First-principles data

BaPtZnIn (No. 160) by sX-LDA -> electronic density of states near the Fermi level (within about 0.2 eV) 0.491 states/eV per atom, mean carrier speed at the Fermi energy 5.120 10⁵ m/s
NbNi2 (Fd-3m) by SG4 -> electronic density of states near the Fermi level (within about 0.2 eV) 1.691 states/eV per atom
Ba2IrZnN (P4/mmm) by DFT (r2SCAN) -> electronic density of states near the Fermi level (within about 0.2 eV) 0.439 states/eV per atom
Mg<sub>3</sub>IrAu<sub>2</sub> (No. 123) by DFT (LDA) -> electronic density of states near the Fermi level (within about 0.2 eV) 0.297 states/eV per atom
AuPd<sub>2</sub>In<sub>3</sub> (No. 123) by r2SCAN+SOC -> electronic density of states near the Fermi level (within about 0.2 eV) 0.308 states/eV per atom
In4AlPBi4 (I-4m2) by DFT (r2SCAN) -> electronic density of states near the Fermi level (within about 0.2 eV) 0.041 states/eV per atom
InAlPSb (No. 11) by hybrid DFT (HSE06) -> electronic density of states near the Fermi level (within about 0.2 eV) 0.219 states/eV per atom
cubic perovskite SrFeO3 (Pm-3m), +4.5% uniaxial strain along [001] by WC -> electronic density of states near the Fermi level (within about 0.2 eV) 0.230 states/eV per atom, DOS spin polarization near E<sub>F</sub> -28.49 %, largest atomic spin magnetic moment 2.782 μ_B; vs observed: unstrained SrFeO3 (cubic perovskite, Pm-3m): ordered moment = 2.96 μB (single crystal, for Fe, 2 K, single-crystal neutron diffraction)
SrPdPt<sub>2</sub>O<sub>6</sub> (No. 65), +4.5% (100) biaxial strain, out-of-plane dimension fixed by SCAN -> electronic density of states near the Fermi level (within about 0.2 eV) 0.183 states/eV per atom
ScIn<sub>2</sub> (No. 191) by DFT (LDA) -> electronic density of states near the Fermi level (within about 0.2 eV) 0.498 states/eV per atom, mean carrier speed at the Fermi energy 4.818 10⁵ m/s
BaPtAlSn<sub>2</sub> (No. 44), cell parameters taken from BaPtInSn<sub>2</sub> by r2SCAN+SOC -> electronic density of states near the Fermi level (within about 0.2 eV) 0.396 states/eV per atom
full-Heusler LiRhGa<sub>2</sub> by AM05 -> electronic density of states near the Fermi level (within about 0.2 eV) 0.368 states/eV per atom, mean carrier speed at the Fermi energy 8.446 10⁵ m/s
AgTlSe<sub>2</sub> (No. 166), biaxial ε<sub>∥</sub> = +2.4%, (11-20) plane by hybrid DFT (HSE06) (remark: doubtful: the cells may differ in a second way, such as a distortion that only some of them made, so their differences needn't come from the stated change) -> electronic density of states near the Fermi level (within about 0.2 eV) 0.086 states/eV per atom, E(ε) − E(0) -7.365 meV/atom, average of the two in-plane principal stresses (tension taken as positive) 1.238 GPa
Sc<sub>2</sub>IrCu (No. 225) by LAK -> electronic density of states near the Fermi level (within about 0.2 eV) 0.515 states/eV per atom, mean carrier speed at the Fermi energy 5.203 10⁵ m/s
SnInSeS (No. 160) by DFT (LDA) -> electronic density of states near the Fermi level (within about 0.2 eV) 0.563 states/eV per atom, mean carrier speed at the Fermi energy 5.346 10⁵ m/s
Nb<sub>2</sub>Pd<sub>3</sub> (No. 71), +3% uniaxial strain parallel to [010] by DFT (r2SCAN) -> electronic density of states near the Fermi level (within about 0.2 eV) 0.704 states/eV per atom, E(ε) − E(0) 7.001 meV/atom, uniaxial tensile stress (negative in compression) 4.800 GPa
Pb<sub>5</sub>C<sub>2</sub>Ge<sub>3</sub> (No. 160), under 4 GPa pressure by DFT (r2SCAN) -> electronic density of states near the Fermi level (within about 0.2 eV) 0.193 states/eV per atom
Au<sub>2</sub>PdSn (No. 119) by DFT (PBEsol) -> electronic density of states near the Fermi level (within about 0.2 eV) 0.456 states/eV per atom, mean carrier speed at the Fermi energy 6.873 10⁵ m/s, G<sub>H</sub> 19.03 GPa, Young's modulus (Voigt–Reuss–Hill average) 54.70 GPa, C<sub>11</sub> 159.4 GPa, C<sub>12</sub> 139.5 GPa
Hf2InN (P63/mmc) by hybrid DFT (HSE06) -> electronic density of states near the Fermi level (within about 0.2 eV) 0.302 states/eV per atom, G<sub>H</sub> 103.5 GPa, Young's modulus (Voigt–Reuss–Hill average) 254.0 GPa, C<sub>11</sub> 302.0 GPa, C<sub>12</sub> 74.30 GPa, C<sub>13</sub> 98.09 GPa
TiMo2N (P4/nmm) by DFT (PBEsol) -> electronic density of states near the Fermi level (within about 0.2 eV) 0.597 states/eV per atom, G<sub>H</sub> 126.6 GPa, Young's modulus (Voigt–Reuss–Hill average) 327.2 GPa, C<sub>11</sub> 449.3 GPa, C<sub>12</sub> 126.2 GPa, C<sub>13</sub> 180.9 GPa
AgNbSe3 (No. 63) by DFT (PBEsol) -> electronic density of states near the Fermi level (within about 0.2 eV) 0.145 states/eV per atom, G<sub>H</sub> 31.48 GPa, Young's modulus (Voigt–Reuss–Hill average) 83.55 GPa, Voigt-Reuss-Hill Poisson ratio ν<sub>VRH</sub> 0.327, longitudinal wave velocity of the polycrystalline aggregate 4.151 km/s, polycrystalline transverse sound velocity 2.105 km/s
TaTi<sub>3</sub>Mo<sub>4</sub> (No. 47) by r2SCAN+SOC (remark: doubtful) -> electronic density of states near the Fermi level (within about 0.2 eV) 1.486 states/eV per atom
TaSnSe<sub>2</sub> (No. 187), uniaxial [1-100] strain of -2.25%, laterally clamped by v2-sregTM -> electronic density of states near the Fermi level (within about 0.2 eV) 0.392 states/eV per atom, mean carrier speed at the Fermi energy 5.288 10⁵ m/s
La2Ru2GeSi (P4mm), at 4 GPa by DFT (r2SCAN) -> electronic density of states near the Fermi level (within about 0.2 eV) 0.731 states/eV per atom